{"formula": "Li2O4PbZn", "sg": "I-42m, tetragonal", "case": "on the lattice of Li2CdPbO4", "xc": "evGW@r2SCAN", "calculated direct band gap [eV]": 2.179}
{"formula": "In2ScAlAs4", "sg": "R3m", "case": "on the lattice of In2GaAlAs4", "xc": "HSE06", "calculated direct band gap [eV]": 1.785}
{"formula": "KHSe", "sg": "Ama2", "xc": "HSE06", "calculated direct band gap [eV]": 3.721}
{"formula": "At2HLa", "sg": "P63/mmc, hexagonal", "xc": "HSE06+D3", "calculated direct band gap [eV]": 3.674}
{"formula": "CuHg2BS4", "sg": "I-4", "xc": "r²SCAN", "calculated direct band gap [eV]": 0.438}
{"formula": "CdMgS4Zn2", "sg": "P3m1, trigonal", "xc": "r²SCAN", "calculated direct band gap [eV]": 2.222}
{"formula": "AlGaN4Sc2", "sg": "P4/mmm, tetragonal", "case": "at 4.5 GPa", "xc": "HSE12", "calculated direct band gap [eV]": 2.273}
{"formula": "SSeW", "sg": "P-3m1, trigonal", "case": "-2.4% biaxial strain in the (0001) plane", "xc": "evGW0@r2SCAN", "calculated direct band gap [eV]": 2.660, "experimental value": "SSeW (alloy, P63/mmc): optical gap 1.77 eV (1 layer, micro-photoluminescence peak)"}
{"formula": "CaBiS2Br", "sg": "C2/m", "case": "+3% biaxial strain in the (010) plane, other dimensions held", "xc": "LDA", "calculated direct band gap [eV]": 1.933}
{"formula": "AsGa4P3", "sg": "P3m1, trigonal", "xc": "PBEsol", "calculated direct band gap [eV]": 0.933}
{"formula": "BaF3Fr", "sg": "R3c, rhombohedral", "xc": "HSE06", "calculated direct band gap [eV]": 7.223}
{"formula": "AlIn2PSb2", "sg": "Cm, monoclinic", "case": "at 2 GPa", "xc": "r2SCAN0", "calculated direct band gap [eV]": 2.025}
{"formula": "Na2PbI4", "sg": "Cmmm", "case": "-2.4% biaxial strain in the (001) plane", "xc": "WC", "calculated direct band gap [eV]": 2.881}
{"formula": "Hf3PbO8", "sg": "Immm", "case": "-3% biaxial strain in the (001) plane", "xc": "HSE12", "calculated direct band gap [eV]": 4.019}
{"formula": "CHf2N4", "sg": "P-3m1, trigonal", "xc": "QSGW", "calculated direct band gap [eV]": 4.427}
{"formula": "AlGa3N3P", "sg": "Pm, monoclinic", "case": "-0.8% uniaxial strain along [100]", "xc": "HISS", "calculated direct band gap [eV]": 1.428, "ΔE vs. the undeformed cell [meV/atom]": 0.842, "longitudinal stress in uniaxial tension (+) or compression (−) [GPa]": -2.611}
{"formula": "CuGaHg2STe3", "sg": "Cm, monoclinic", "case": "+3.6% biaxial strain in the (001) plane, other dimensions held", "xc": "HSE06", "calculated direct band gap [eV]": 0.575, "ΔE vs. the undeformed cell [meV/atom]": 20.90, "direction-averaged in-plane stress σip (positive for tension) [GPa]": 2.855}
{"formula": "Ag2CO3", "sg": "P21/m", "xc": "vdW-DF3-opt1", "calculated direct band gap [eV]": 1.164}
{"formula": "MoN2Zn", "sg": "P63/mmc, hexagonal", "case": "-1.5% biaxial strain in the (10-10) plane", "xc": "HSE12s", "calculated direct band gap [eV]": 2.475}
{"formula": "SiO2", "sg": "Cc", "xc": "HSE06@PBE", "calculated direct band gap [eV]": 7.424, "experimental value": "SiO2 (P42/mnm): optical gap 8.75 eV (single crystal, 290 K, optical absorption threshold)"}
{"formula": "C2SiTi", "sg": "R3m, rhombohedral", "case": "+1% biaxial strain in the (0001) plane", "xc": "PBEsol", "calculated direct band gap [eV]": 1.085}
{"formula": "Mg2N4SiSn", "sg": "I-42m, tetragonal", "case": "at 5 GPa", "xc": "r²SCAN", "calculated direct band gap [eV]": 2.571}
{"formula": "cyclohexaselenium (elemental selenium)", "xc": "HSE06+D3", "calculated direct band gap [eV]": 2.638, "experimental value": "Se (P3221): smallest direct gap 1.95 eV (at an unstated temperature)"}
{"formula": "MgO3Zn2", "sg": "P-4m2, tetragonal", "xc": "evGW0@PBEsol", "calculated direct band gap [eV]": 3.241, "experimental value": "MgO3Zn2 (alloy, P63mc): band gap 3.99 eV (film, optical transmission)"}